Simulation summary

Formula  Symmetry  Case  Functional  Result  measured
Au1 Cu2 Ni1 Sn8  I4/mmm  -  r2SCAN+rVV10  density of states N(E) averaged over approximately E$_F$ ± 0.4 eV 0.407 states/eV per atom  -
N3 Ta2 V1  P$\bar{6}$2c  -  r2SCAN+SOC  density of states N(E) averaged over approximately E$_F$ ± 0.4 eV 0.253 states/eV per atom  -
Ba3 Ga1 Pd3 Si2 Zn3  Cm  -  rev-vdW-DF2  density of states N(E) averaged over approximately E$_F$ ± 0.4 eV 0.586 states/eV per atom  -
VReAs  P4/nmm  -  GGA-PBEsol  density of states N(E) averaged over approximately E$_F$ ± 0.4 eV 0.771 states/eV per atom; highest Γ-point phonon frequency of the simulation cell 346.5 cm⁻¹  -
As1 Ga3 In3 N5  P3m1  -  r2SCAN meta-GGA  density of states N(E) averaged over approximately E$_F$ ± 0.4 eV 0.145 states/eV per atom  -
Nb3 Te1  Pm$\bar{3}$n  -  vdW-DF3-opt1  density of states N(E) averaged over approximately E$_F$ ± 0.4 eV 0.541 states/eV per atom  -
Ga4 Mn1  Im$\bar{3}$m  -1% biaxial strain in the (001) plane  GGA-PBEsol  density of states N(E) averaged over approximately E$_F$ ± 0.4 eV 0.416 states/eV per atom; highest Γ-point phonon frequency of the simulation cell 357.9 cm⁻¹; highest spin magnetic moment among all atomic sites 1.004 Bohr magnetons; strain energy 2.097 meV atom⁻¹; average in-plane stress (tensile positive) -2.028 GPa  unstrained Ga4 Mn1 (cubic PtHg4 type, Im-3m): ordered moment 0.8 μB (for Mn, 1.5 K, neutron powder diffraction)
Ru4 V3 Zr1  Im$\bar{3}$m  -  HSE06 hybrid DFT  density of states N(E) averaged over approximately E$_F$ ± 0.4 eV 0.507 states/eV per atom; spin polarisation near the Fermi level 67.96 %; highest spin magnetic moment among all atomic sites 1.614 Bohr magnetons; energy of mixing ΔE$_{mix}$ (reference states: VRu and ZrRu, both in space group Pm$\bar{3}$m) -21.13 meV atom⁻¹  -
Zr6NiIn2  P-62m  -  r2SCAN meta-GGA  density of states N(E) averaged over approximately E$_F$ ± 0.4 eV 1.085 states/eV per atom  -
La4CoIr3Ge4  I-42m  -  r2SCAN meta-GGA  density of states N(E) averaged over approximately E$_F$ ± 0.4 eV 0.474 states/eV per atom; spin polarisation near the Fermi level 9.44 %; highest Γ-point phonon frequency of the simulation cell 227.9 cm⁻¹; highest spin magnetic moment among all atomic sites 1.285 Bohr magnetons; energy of mixing ΔE$_{mix}$ (reference states: LaCoGe and LaIrGe, both in space group P4/nmm) -4.710 meV atom⁻¹  -
Ge1 Ni1 Ta1  Pnma  -  r2SCAN meta-GGA  density of states N(E) averaged over approximately E$_F$ ± 0.4 eV 0.524 states/eV per atom; G$_H$ 82.03 GPa; Young's modulus (Voigt–Reuss–Hill average) 218.7 GPa; Hill-averaged Poisson ratio 0.333; longitudinal acoustic velocity (polycrystalline average) 5.147 km/s; speed of sound (shear waves, polycrystal) 2.577 km/s  -
LaRhGa  Amm2  -  r2SCAN+SOC  density of states N(E) averaged over approximately E$_F$ ± 0.4 eV 0.662 states/eV per atom  -
aluminum diboride  P6/mmm  -  r2SCAN meta-GGA  density of states N(E) averaged over approximately E$_F$ ± 0.4 eV 0.117 states/eV per atom; direction-averaged Drude plasma frequency 9.149 eV; ω$_p$ (basal plane) 8.387 eV; ħω_p,c 10.51 eV; direction-averaged ρλ 9.233 10⁻¹⁶ Ω m²; product of resistivity and electron mean free path in the ab plane 11.31 10⁻¹⁶ Ω m²  -
Ga2 In1  I4$_1$/amd  -  r2SCAN meta-GGA  density of states N(E) averaged over approximately E$_F$ ± 0.4 eV 0.412 states/eV per atom  -
Al1 C2 Mo1 Ti2  P3m1  -  GGA-PBEsol  density of states N(E) averaged over approximately E$_F$ ± 0.4 eV 0.370 states/eV per atom; G$_H$ 140.5 GPa; Young's modulus (Voigt–Reuss–Hill average) 337.7 GPa; single-crystal elastic constant C11 382.8 GPa; single-crystal elastic constant C12 85.89 GPa; single-crystal elastic constant C13 110.4 GPa  -
PdIn2  I4/mcm  -  rSCAN  density of states N(E) averaged over approximately E$_F$ ± 0.4 eV 0.375 states/eV per atom  -
Al3 Ca3 Co1 Cu2 Sr3  Cm  -  GGA-PBEsol  density of states N(E) averaged over approximately E$_F$ ± 0.4 eV 0.882 states/eV per atom  -
ordered ZrSi$_{0.75}$Ge$_{1.25}$  Cm  -  BEEF-vdW  density of states N(E) averaged over approximately E$_F$ ± 0.4 eV 0.318 states/eV per atom; energy of mixing ΔE$_{mix}$ (reference states: ZrSi$_2$ and ZrGe$_2$, both in space group Cmcm) 22.83 meV atom⁻¹  -
ordered Sr$_{0.5}$Ca$_{0.5}$RuSi$_{0.25}$Ge$_{0.75}$  I4mm  +2.4% biaxial strain in the (001) plane, other dimensions held  GGA-PBEsol  density of states N(E) averaged over approximately E$_F$ ± 0.4 eV 0.413 states/eV per atom; strain energy 15.35 meV atom⁻¹; average in-plane stress (tensile positive) 4.709 GPa  -
Co1 Pt4  I4/mmm  -  PBEsol+SOC  density of states N(E) averaged over approximately E$_F$ ± 0.4 eV 1.267 states/eV per atom; highest spin magnetic moment among all atomic sites 1.937 Bohr magnetons; largest single-atom μ$_{orb}$ (magnitude) 0.069 Bohr magnetons  -
Ba1 Mg1 N4  C2  -  r2SCAN meta-GGA  density of states N(E) averaged over approximately E$_F$ ± 0.4 eV 0.522 states/eV per atom; highest Γ-point phonon frequency of the simulation cell 1577 cm⁻¹  -
HfV3S3Se5  Pm  on the lattice of HfPt3S3Se5  r2SCAN+D3(BJ)  density of states N(E) averaged over approximately E$_F$ ± 0.4 eV 0.524 states/eV per atom; spin polarisation near the Fermi level 68.55 %; highest spin magnetic moment among all atomic sites 1.438 Bohr magnetons  -
Ca1 Se1 Te1 Y1  Cm  -  N12  density of states N(E) averaged over approximately E$_F$ ± 0.4 eV 0.389 states/eV per atom  -
Al1 As3 Ga7 N5  P3m1  -  HSE06 hybrid DFT  density of states N(E) averaged over approximately E$_F$ ± 0.4 eV 0.056 states/eV per atom  -
Mo1 Ru2 Si1  P4/mmm  -  r2SCAN meta-GGA  density of states N(E) averaged over approximately E$_F$ ± 0.4 eV 0.554 states/eV per atom  -
Ge1 Hf1  Pnma  -  SCAN  density of states N(E) averaged over approximately E$_F$ ± 0.4 eV 0.273 states/eV per atom  -
ordered Y$_3$Al$_{0.5}$Ga$_{0.5}$Se$_2$  C2/m  -  GGA-PBEsol  density of states N(E) averaged over approximately E$_F$ ± 0.4 eV 0.281 states/eV per atom  -
C1 N5 Zr6  R32  -  GGA-PBEsol  density of states N(E) averaged over approximately E$_F$ ± 0.4 eV 0.582 states/eV per atom; G$_H$ 111.6 GPa; Young's modulus (Voigt–Reuss–Hill average) 288.6 GPa; single-crystal elastic constant C11 424.0 GPa; single-crystal elastic constant C12 146.1 GPa; single-crystal elastic constant C13 80.86 GPa  -
ordered CaPdRuSi$_{0.5}$Ge$_{1.5}$  C2  -  AM05  density of states N(E) averaged over approximately E$_F$ ± 0.4 eV 0.422 states/eV per atom  -
Ga2Al3Se8  C2/m  -  optPBE-vdW  density of states N(E) averaged over approximately E$_F$ ± 0.4 eV 0.305 states/eV per atom  -
In2 P5 Sc3  C2/m  -  HSE06 hybrid DFT  density of states N(E) averaged over approximately E$_F$ ± 0.4 eV 0.113 states/eV per atom  -
La2NiRhGe6  Amm2  -  LAK  density of states N(E) averaged over approximately E$_F$ ± 0.4 eV 0.302 states/eV per atom  -